Computed values

Formula & Space group & Case & Functional & Remark & Cell volume per atom [Å3/atom] & measured \\
\hline
RuAlMo₄N₂ & P-6m2 & 2:2 superlattice & DFT-PBEsol & - & 12.4 & - \\
V₂ZrC & Cmcm & - & DFT-r2SCAN & - & 12.9 & - \\
Pt2Cu3Au3 & P2/m & 1 + 1 superlattice & DFT-r2SCAN & - & 14.8 & - \\
TaTiCo6 & P4/nmm & 2 + 2 superlattice & MACE-MPA-0 (machine-learned potential) & - & 12.1 & - \\
GaRhMo₃V₃ & R3 & 1:1 superlattice & TM & - & 14.3 & - \\
NbHfMgC & P2/m & 1:1 superlattice & DFT-r2SCAN & - & 17.0 & - \\
VGd₂AsO₈ & Pmma & 2:2 superlattice & PET-OMat-S (machine-learned potential) & - & 14.1 & - \\
3R-copper indium oxide & - & - & DFT-PBEsol & - & 13.7 & volume 13.60 Å³/atom (diffraction) \\
Co₂LiSi & Fm-3m & - & DFT-HSE06 & - & 9.7 & - \\
Ag₂Tl₂SeS & P4mm & 1:1 superlattice & DFT-PBEsol & - & 23.3 & - \\
wurtzite-derived Mg₂SbN₃ & - & - & DFT-r2SCAN & - & 13.5 & - \\
AuCuTi & P6/mmm & 2:2 superlattice & DFT-PBEsol & - & 14.9 & - \\
AlCoGe & Pnma & - & DFT-r2SCAN & - & 14.2 & - \\
CrCoSi & P63/mmc & - & DFT (LDA) & doubtful & 10.6 & - \\
InAuCuZr₃ & Pmma & 2:2 superlattice & DFT-r2SCAN & - & 19.6 & - \\
cubic potassium cadmium fluoride & - & - & DFT-PBEsol & - & 16.9 & KCdF3 (Pnma): volume 16.13 Å³/atom (diffraction) \\